DFT results

Li₂TeO₃ (No. 9) by r2SCANh => theoretical band-gap energy 4.46 eV
K2BeZnP2 (P-6m2) by HSE => theoretical band-gap energy 1.37 eV
cubic CsLiMoO₄ by r2SCAN0 => theoretical band-gap energy 7.32 eV; vs expt.: optical gap 4.2 eV (single crystal, optical absorption edge)
LiUCoIr5 (P4/mmm) by GGA-PBE => theoretical band-gap energy 0.00 eV
FeSnO₂F₂ (No. 65) by r2SCAN+U => theoretical band-gap energy 1.47 eV
chalcopyrite AuInTe₂ by HSE => theoretical band-gap energy 0.00 eV
LiNbO3-type LiReO₃ by HSE => theoretical band-gap energy 0.40 eV
PbMg2I6 (P-3m1) by DD-RSH-CAM with spin-orbit coupling => theoretical band-gap energy 3.15 eV
BaAgO₂(NO₃) (No. 20) by HSE => theoretical band-gap energy 2.89 eV
RaSr2Bi2 (Pnma) by HSE => theoretical band-gap energy 0.47 eV
Na₂B₂F₇(BF₄) (No. 5) by GGA-PBE => theoretical band-gap energy 7.12 eV
SiB₂O₅ (No. 82) by DD-r2SCANH => theoretical band-gap energy 12.13 eV